Q: What does r²SCAN+rVV10 give for CdAl2GeAs4 in #121?
A: The volume is 23.7 Å³ per atom.

Task: estimate the r²SCAN+rVV10 result for Ra2ThP2 in R-3m.
Answer: volume 38.3 Å³ per atom

Task: estimate the r²SCAN+rVV10 result for Fe2VS4 in #43.
Answer: volume 16.5 Å³ per atom

Task: estimate the DFT (r2SCAN) result for BaCu5Al2Ge in #63.
Answer: volume 17.3 Å³ per atom

Task: estimate the DFT (r2SCAN) result for LiNdO2 in #14.
Answer: volume 12.4 Å³ per atom

Q: What does DFT (r2SCAN) give for LiSr2TiN3 in #129?
A: The volume is 14.6 Å³ per atom.

Q: What does r²SCAN+U give for SrCaFe2O6 in #44?
A: The volume is 11.1 Å³ per atom.

Task: estimate the optB86b-vdW result for SnP2F2 in Pm.
Answer: volume 18.7 Å³ per atom

Task: estimate the r²SCAN+rVV10 result for RbMn2Be2As3 in #99.
Answer: volume 19.9 Å³ per atom

Task: estimate the DFT (r2SCAN) result for LiTa2S4 in #164.
Answer: volume 17.7 Å³ per atom

Q: What does DFT-PBE give for BiI3 in P21?
A: The volume is 58.7 Å³ per atom.
Experimentally, BiI3 (R-3) has a volume of 42.23 Å³/atom (diffraction).

Task: estimate the r²SCANh result for barium iodide in #225.
Answer: volume 48.0 Å³ per atom
In experiments on BaI2 (Pnma), the volume is 42.18 Å³/atom (diffraction).